As2SSe2 [R-3m], under biaxial strain of -1.5% in the (0001) plane by r2SCAN+D3(BJ) (remark: without LO-TO splitting) -> ω_max(Γ) 278 cm-1
ordered Sr0.5Ca0.5MoO4 [I-4] by r²SCAN -> hole conductivity effective mass (directional harmonic mean) 2.346 m_0, largest normal-mode wavenumber at the simulation cell's Brillouin-zone center 902.2 cm-1, ΔE_mix vs. I41/a CaMoO4 and I41/a SrMoO4 8.057 meV per atom
Hg4S3Te [Amm2] by PET-MAD-S 1.6 (machine-learned potential) -> V/N 28 Å³ per atom
Pd2Nb3 [I4/mmm], under biaxial strain of -3% in the (001) plane by PET-OMat-S (machine-learned potential) -> total energy per atom referenced to zero strain 34.08 meV per atom, direction-averaged in-plane stress σip (positive for tension) -10.77 GPa
Mo2TaS2Se4 [P3m1] by rVV10 -> elastic stiffness coefficient c33 49.84 GPa, elastic stiffness coefficient c44 12.91 GPa, Poisson's ratio (Voigt–Reuss–Hill average) 0.251
Sr2TeI2 [R-3m] by r2SCAN+rVV10 (remark: without LO-TO splitting) -> ω_max(Γ) 154 cm-1
ZnAgAu2 [R-3m] by PBEsol (remark: without LO-TO splitting) -> ω_max(Γ) 200 cm-1
Ca4PoTe3 [Pm-3m] by r²SCAN -> heat of formation -1.9 eV atom⁻¹
AuBaAs [P-6m2] by LDA -> V/N 26 Å³ per atom
V3Se2 [I4/mmm] by r²SCAN -> calculated bandgap 0.0 eV
Ba2LaTaO6 [C2/m] by r²SCAN -> shortest O–neighbor distance in the first coordination shell 2.002 Å, distance from O to its farthest first-shell neighbor 2.003 Å
TiNiGa [P-62m], +0.5% biaxial strain in the (10-10) plane by r2SCAN+SOC -> electronic DOS in a window of about ±0.2 eV centered on the Fermi energy 0.557 states/eV per atom, total energy per atom referenced to zero strain 0.617 meV per atom, direction-averaged in-plane stress σip (positive for tension) 1.343 GPa
BiAgFr2Br5Cl [I4mm] by r²SCAN -> V/N 36 Å³ per atom
InGaZnO4 [R3m] by mBJ -> calculated bandgap 2.9 eV [experiment: InGaZnO4 (R-3m): band gap 3.27 eV (powder, optical gap)]
PbHfSr4O8 [P2/m], +6.75% shear, axes [001] and [010] by GW (G0W0@PBEsol) -> calculated direct band gap 3.021 eV
In2Ga2Al2SbAs5 [P1] by HSE06 -> calculated bandgap 1.2 eV
Ta2C [P-31m] by HSE06 -> frequency of the lowest Γ-point optical mode (negative values denote imaginary frequencies) 119.6 cm-1
CdBeO2 [Pmn21] by GW (G0W0@PBE) -> calculated bandgap 2.5 eV
WAs2 [C2/m], under biaxial strain of +1% in the (001) plane by PBEsol (remark: without LO-TO splitting) -> ω_max(Γ) 284 cm-1
BaPbGa2Al2Se8 [P422] by RS-DDH -> calculated bandgap 2.9 eV
YSi2TaO8 [I-4] by PBEsol (remark: doubtful) -> electron effective mass 4.16 m_0
K2Pb2S3 [C2/m] by LC-ωPBE -> frequency of the lowest Γ-point optical mode (negative values denote imaginary frequencies) -57.95 cm-1
Ga2AlBN4 [P3m1] by PBEsol -> polycrystalline shear wave velocity 3.912 km s⁻¹, Debye characteristic temperature from elastic data 611.0 K
AlZnAu4Zr2 [P-3m1] by r2SCAN+rVV10 -> V/N 18 Å³ per atom